Calculated properties

In$_3$AuP$_2$Te$_2$ (space group P$\bar{4}$m2, #115) | r²SCAN | heat of formation -0.31 eV per atom
Ta2ZnC (space group R-3m), on the lattice of Mo2ZnC | r²SCAN | bulk modulus 262 GPa
GaK$_3$H$_2$F$_4$ (space group C2/m, #12) | r2SCAN+rVV10 | direction-averaged hole mass m$_h$ (harmonic mean) 2.365 m₀
C$_6$F$_4$I$_2$ (space group P2$_1$/c, #14), at 1 GPa | HSE06+D3 | maximum first-shell C–neighbour separation r$_{max}$ 1.384 Å | (V − V$_0$)/V$_0$ -9.318 %
calcium scandate (CaSc$_2$O$_4$) (space group Pnma, #62), +4.5% uniaxial strain along [010] | PET-OMAD-S (machine-learned potential) | V/N 11.8 A^3/atom [measured: unstrained CaSc2O4 (Pnma): volume 11.80 Å³/atom (diffraction)]
Heusler AlCo$_2$Nb (space group Fm$\bar{3}$m, #225), -1.5% uniaxial strain along [001], other dimensions held | GGA-PBEsol | density of electronic states g(E) within roughly 0.2 eV on either side of the Fermi level 0.424 states/eV per atom | average Fermi velocity 2.788 10⁵ m/s | spin polarization around the Fermi energy 29.84 % | highest spin magnetic moment among all atomic sites 1.016 Bohr magnetons | total energy per atom referenced to zero strain 3.012 meV/atom | σ (uniaxial, tension positive) -4.838 GPa [measured: unstrained AlCo2Nb (Fm-3m): ordered moment 0.67 μB (for Co)]
Zr3Ga2 (space group P4/mbm) | r2SCAN+SOC | V/N 19.9 A^3/atom [measured: volume 19.94 Å³/atom (diffraction)]
niobium indium fluoride (NbInF$_3$) (space group Pm$\bar{3}$m, #221) | PET-MAD-S 1.6 (machine-learned potential) (remark: doubtful: the cell is unstable against strain in DFT) | elastic stiffness constant C$_{11}$ 104.9 GPa | elastic stiffness constant C$_{12}$ 39.14 GPa | elastic stiffness constant C$_{44}$ -16.34 GPa
CsGeBiBr$_6$ (space group P312, #149) | PET-OMAD-S (machine-learned potential) | V/N 40.7 A^3/atom
rubidium magnesium manganese fluoride (Rb$_2$MgMnF$_6$) (space group Fm$\bar{3}$m, #225), spins alternating (001) planes | r2SCAN-L | magnetic moment 0.00 μB/atom
K2H4SnS2O10 (space group P-1) | r²SCAN | CBM effective mass 2.10 m₀
Ag$_4$NiIn$_3$ intermetallic (space group P2/m, #10) | WC (remark: doubtful: it includes the strain energy of another functional's geometry) | heat of formation 0.03 eV per atom